compound	space group	theory	remark	top zone-centre optical mode [cm⁻¹]	expt.
In2S2Se2Zn	P1	r2SCAN+rVV10	without LO-TO splitting	318	-
1T-S2Ta	-	r2SCAN+rVV10	has imaginary modes; without LO-TO splitting	380	S2Ta (2H, P63/mmc): highest zone-centre phonon 400 cm⁻¹ (Raman spectroscopy)
In2SnTe	I-42d	r2SCAN+rVV10	without LO-TO splitting	199	-
GdH8N4Rb	C2/c	DFT-r2SCAN	has imaginary modes; without LO-TO splitting	3498	-